| formula | space group | case | theory | remark | result | lab value |
|---|---|---|---|---|---|---|
| BaMoWO6 | P-31m | - | DFT (r2SCAN) | - | crystallographic density D$_x$ 6.117 g cm⁻³; avg. NN distance r$_{NN}$ 2.044 angstrom; lattice parameter a 5.384 angstrom; c-axis length 11.10 angstrom | - |
| C6Cl2N4S2 | P21/c | at 6 GPa | r2SCAN+D3(BJ) | - | CBM effective mass 1.21 mₑ | - |
| ordered Cs$_{0.5}$Na$_{0.5}$O | No. 15 | - | evGW0@r2SCAN | - | calculated electronic band gap 4.4 eV | - |
| LiCu$_2$AgZrSe$_4$ | No. 111 | +1.5% shear strain between [001] and [100] | DFT (r2SCAN) | - | calculated minimum vertical band gap 1.860 eV | - |
| Ta$_5$Ru | No. 65 | +4.5% shear strain between [010] and [100] | SevenNet-0 (machine-learned potential) | - | strain energy 2.622 meV atom⁻¹; shear stress τ 1.105 GPa | - |
| Nb$_9$S$_8$ | No. 1 | on the lattice of V9S8 | DFT-PBEsol | - | density of electronic states g(E) within roughly 0.4 eV on either side of the Fermi level 0.401 states/eV per atom | - |
| PbZn$_7$O$_8$ | No. 156 | - | DFT-PBEsol | - | calculated minimum vertical band gap 1.985 eV | - |
| germanium diphosphide (GeP$_2$) | No. 205 | - | SevenNet-0 (machine-learned potential) | - | E$_f$ 0.0 eV per atom | - |
| LiBi | No. 166 | - | TPSS | - | calculated electronic band gap 0.0 eV | LiBi (P4/mmm): band gap = 0 eV (a metal, no gap) |
| FeAgO$_4$ | No. 82 | +1.6% biaxial strain in the (100) plane, other dimensions held | DFT (LDA) | - | magnetic moment 0.2 Bohr magnetons per atom | - |
| Ta$_2$Ni$_3$ | No. 129 | +1% biaxial strain in the (001) plane | OFR2 | - | density of electronic states g(E) within roughly 0.2 eV on either side of the Fermi level 0.484 states/eV per atom | - |
| FeAu2Ag6 | C2/m | - | DFT (r2SCAN) | - | volume 17 Å3/atom | - |
| RhCo$_2$CuAl$_4$ | No. 166 | - | DFT-PBEsol | - | calculated electronic band gap 0.0 eV | - |
| VNb$_2$Cr$_2$N$_5$ | No. 44 | - | DFT-PBEsol | - | volume 9 Å3/atom | - |
| Sr$_2$NdRuO$_6$ | No. 225 | - | DFT-PBEsol | doubtful | volume 14 Å3/atom | - |
| BaZnC2O6 | R-3m | - | r2SCAN-L | - | direction-averaged hole mass m$_h$ (harmonic mean) 1.887 mₑ | - |